According to HSE06 hybrid DFT, In$_{2}$Ga$_{2}$PAs$_{3}$ (F-43m) has a calculated E$_{g}$ of 0.74 eV.
At the optB88-vdW level, L10 VRh (+2% uniaxial strain along [100]) shows a cell volume per atom of 13.8 Å^3/atom. Experimentally, unstrained VRh (P4/mmm) has a volume of 13.58 Å³/atom (diffraction).
According to mBJ, wolframite-type MgWO4 (P2/c) (+1.5% uniaxial strain along [100]) has a conduction-band effective mass of 3.23 m₀.
At the rVV10 level, C4H12Br4FeN (F-43m) (remark: without LO-TO splitting) shows a highest Γ-point phonon frequency of 3077 cm-1.